## ordered Ta0.5Nb0.5P [#7], sulfur substitutional on phosphorus (next to 4 Nb and 2 Ta), 12.5% S
SOGGA results
calculated energy gap between occupied and unoccupied states: 0.000 eV

## TiCo [Cmcm], (001) surface, 4.0 Å film
DFT-r2SCAN results
mean nearest-neighbour distance: 2.333 Å
film thickness t from the outermost nuclear positions: 2.324 Å
minimum nearest-neighbour distance: 2.286 Å

## RuTaHf2(110) slab [#123], 11.3 Å film
MS1 results
E_vac − EF: 4.19 eV

## NbTe2 [P63/mmc], sheet, 2 layers
HSE06+D3(BJ) results
calculated bandgap energy: 0.00 eV
measured: bulk NbTe2 (C2/m): band gap 0 eV (a metal, no gap)

## YNi2Cu4, (101) film, about 8 Å thick (on the ordered crystal's own axes), with Au for the outermost Cu
DFT-PBEsol results
E_vac − EF: 4.99 eV

## ordered W0.1Mo0.9(110) slab [#123], 6.6 Å film
HSE12 results
remark: doubtful
density of states within about 0.2 eV of the Fermi energy: 0.540 states/eV per atom

## CoI3 [#148]
rVV10 results
mean atomic volume: 31.3 Å³/atom

## InSrN(100) slab [#129], 7.7 Å film
DFT-HSE06 results
remark: doubtful: the gap is so narrow that the bands may be crossed or inverted
calculated bandgap energy: 0.11 eV

## MgCdZnS3 [Imm2], (100) surface, 7.9 Å film
DFT (LDA) results
remark: doubtful: it includes the strain energy of another functional's geometry
surface formation energy: 0.67 J/m2

## V12GeAs3 [#202]
PBEsol+DMFT results
highest long-lived on-site d-electron moment in the paramagnetic (PM) phase: 0.183 μ_B
maximum equal-time d-shell moment: 1.863 μ_B
effective mass enhancement: 1.274

## Zn3BeSeTe3(010) slab [#8], 4.1 Å film
vdW-DF3-opt1 results
valence band maximum below the vacuum level: 5.91 eV

## SnFe5(110) slab [#12], 14.2 Å film
DFT-PBEsol results
E_vac − EF: 4.08 eV

## Ir3Fe [#123], antimony substitutional on iridium (site 2 of 2), 1 in 24
DFT-r2SCAN results
density of states within about 0.4 eV of the Fermi energy: 0.879 states/eV per atom
spin polarization near the Fermi level: -2.15 %
maximum local spin moment: 3.290 μ_B

## Zr3IrRhAuZn3 [P3]
DFT-PBEsol results
density of states within about 0.4 eV of the Fermi energy: 0.603 states/eV per atom

## GaIrCaBa [#160]
DFT-PBEsol results
remark: without LO-TO splitting
highest phonon wavenumber at q = 0 (without LO–TO splitting): 220 cm^-1

## Cu4AgNi3 [#25]
DFT-PBEsol results
density of states within about 0.4 eV of the Fermi energy: 0.982 states/eV per atom
spin polarization near the Fermi level: -11.92 %
polycrystalline shear modulus in the Voigt-Reuss-Hill approximation: 66.74 GPa
Young's modulus E in the Hill approximation: 178.2 GPa
maximum local spin moment: 0.176 μ_B
Voigt-Reuss-Hill Poisson ratio ν_VRH: 0.335

## W4Pt5Cu [P4/mmm], (101) surface, 10.8 Å film
optPBE-vdW results
remark: doubtful: it includes the strain energy of another functional's geometry
surface formation energy: 2.49 J/m2

## Al3CuP2Se2 [#115]
DFT-r2SCAN results
unit cell dimension a: 3.892 Å
lattice constant c: 11.12 Å

## CuMgP(110) slab [#216], 8.2 Å film
DFT-r2SCAN results
electron affinity (EA): 2.78 eV

## SnGaOs4W2 [#123]
r²SCAN-L results
density of states within about 0.4 eV of the Fermi energy: 0.702 states/eV per atom

## HgZn4S2Te3 [R3m], (11-20) surface, 4.1 Å film
DFT (LDA) results
remark: doubtful: it includes the strain energy of another functional's geometry
surface formation energy: 0.37 J/m2

## CdPb5S6(010) slab [#12], 6.2 Å film
MACE-MPA-0 (machine-learned potential) results
surface formation energy: 0.40 J/m2

## ordered AlAs0.5Sb0.5 [#122], gallium substitutional on aluminum, 1 in 20
DFT-HSE06 results
remark: doubtful: it includes the strain energy of another functional's geometry
substitution energy: 0.21 eV

## NiPdSb4 [#14]
DFT-HSE06 results
density of states within about 0.4 eV of the Fermi energy: 0.290 states/eV per atom

## AlNb3C2N2 [#156], neutral nitrogen vacancy defect (next to 3 Al and 1 Nb), 32-atom cell, from the pure elements
rev-vdW-DF2 results
remark: doubtful: it includes the strain energy of another functional's geometry
formation energy E_f: 4.00 eV

## GeS2 [#122], bromine substitutional on sulfur, 1 in 32
DFT-r2SCAN results
net magnetic moment of the simulation cell (spin only): 1 μ_B
maximum local spin moment: 0.121 μ_B

## Sn2Ge5 [#8], phosphorus substitutional on germanium (site 3 of 10), 1 in 30
DFT-r2SCAN results
remark: doubtful
substitution energy: 0.20 eV

## Cu2Gd [#227]
PBEsol+SOC results
net spin moment: 2.43 μB per atom

## GeTe2 [#92]
DFT-HSE06 results
calculated bandgap energy: 1.09 eV
measured: GeTe2 (phase not stated): optical gap 0.84 eV (film, annealed at 80 °C, partly crystallised, Tauc plot)

## Pd3La3Ge [#44]
SOGGA results
remark: doubtful: it includes the strain energy of another functional's geometry
formation energy per atom: -0.76 eV atom⁻¹

## Zr3Ti2S10 [C2/m], sheet, 2 layers
r²SCAN+D3(BJ) results
remark: doubtful
electron affinity (EA): 5.69 eV

## Bi3AsS6 [#36], antimony substitutional on bismuth (site 1 of 2), 8.33% Sb
DFT-HSE06 results
remark: doubtful: the cells may differ in a second way, such as a distortion that only some of them made, so their differences needn't come from the stated change
calculated largest energy gap near the Fermi level: 1.932 eV
calculated energy gap between occupied and unoccupied states: 1.932 eV